1. P2 Sr1 Zn2 (P-3m1, #164), temperature: 300, mass of: Sr, mass: 40.1: Boltzmann equation in PET-MAD, on a structure that the potential relaxed and DFT didn't, with Sr's mass set to 40.1 κC/(κP + κC) at T = 300 K (MLIP-based phonon BTE, mass substitution on one element) 1.67 %, MLP-BTE ratio of four-phonon to total scattering for heat-conducting modes at T = 300 K, with the mass of one atomic species altered 6.6 %, phonon MFP at 50% κL accumulation at 300 K from the MLIP-based BTE with the atomic mass of one element modified 45.5 nm, phonon BTE thermal conductivity in the a direction at 300 K from an ML potential with a modified mass for one atomic species 7.22 W/(m K), κph,b (300 K, BTE with an ML potential, modified mass for one atomic species) 7.22 W/(m K), c-axis κL at 300 K (MLIP, phonon BTE, one element's mass modified) 5.61 W/(m K)
2. Br2 Cs1 In1 O3 Te1 (P-1, #2): HSE06 computed energy gap 4.3 eV
3. Cr1 F6 Fe1 (P312, #149), temperature: 300: HSE06 proportion of heat-carrying phonon scattering due to 4-phonon interactions at 300 K (Peierls-Boltzmann equation, HSE06 hybrid functional) 6.6 %, mean free path above which phonons carry half of the heat at 300 K (Boltzmann transport, HSE06) 46.5 nm
4. Ba1 O3 Pt1 (Pnma, #62), (011) facet: r²SCAN E_surf 0.5 J/m²
5. Al2 Mo2 Nb3 Re1 (C2, #5): r²SCAN ratio of the two largest principal plasma energies (smaller/larger) 0.99, solar absorptance of a flat surface 39 %, luminous transmittance in daylight (10 nm film) 17 %, plasmonic quality factor −ε1/ε2 at 633 nm 0.00, power reflection coefficient at 633 nm 57 %, difference in reflectivity between polarization directions at a wavelength of 633 nm 3 points
6. Bi1 Li1 S2 (I4_1/amd, #141): HSE06 computed energy gap 1.1 eV
7. Ru3Pt3Ga10 (P-4n2): r²SCAN computed energy gap 0.0 eV
8. Nb1 W3 (R-3m, #166), (12-38) facet: r²SCAN E_surf 3.5 J/m²
9. Cs1 Mg1 Pr1 S3 (Cmcm, #63): HSE06 highest zone-centre vibrational wavenumber from HSE06, excluding the LO shift 407 cm^-1, maximum IR mode intensity calculated with HSE06 447 km/mol per formula unit, total IR intensity per unit volume (HSE06) 11.61 km/mol per Å³, HSE06 IR intensity ratio I_max/ΣI 21 %, HSE06 frequency of the most intense IR mode 183 cm^-1
10. O6 Ru1 Ti2 (P4_2/mnm, #136): r2SCAN+U volume 11 Å³/atom
11. Al1 As1 O4 (Cmmm, #65), temperature: 300: Boltzmann equation in r2SCAN average κL at 300 K (BTE, r2SCAN) 48.98 W/(m K), smallest eigenvalue of the κL tensor at 300 K (r2SCAN-BTE) 25.68 W/(m K), κL,max/κL,min at 300 K (r2SCAN, BTE) 2.69, mean relative phonon linewidth at 300 K (BTE, r2SCAN) 0.78 %, proportion of κL due to wave-like phonon tunnelling at 300 K (Boltzmann equation, r2SCAN) 0.70 %
12. Bi1 O2 (C2/c, #15): HSE06 computed direct band gap 2.40 eV, computed band gap including spin-orbit coupling 2.33 eV [experimental value: optical gap = 2.0 eV (monoclinic, powder, UV-Vis diffuse reflectance), optical gap = 2.0 eV (at an unstated temperature)]
13. Ag1 Al2 Ga1 Sb2 Te2 (P-4m2, #115): r2SCAN+rVV10 modulus of rigidity 23 GPa, Young's modulus of elasticity 59 GPa
14. RbKPdP2 (Cmcm), (100) surface: r2SCAN+rVV10 (remark: perhaps lowered by a distortion) E_surf 0.5 J/m²
15. Bi2 F2 S5 Sr3 (Imm2, #44): HSE06 computed direct band gap 1.21 eV, D_calc 5.10 g/cm^3, decomposition energy (negative if stable) 18 meV/atom
16. Al1 Dy1 Ga1 (P6_3/mmc, #194), (11-20) facet: r²SCAN E_vac − EF 4.2 eV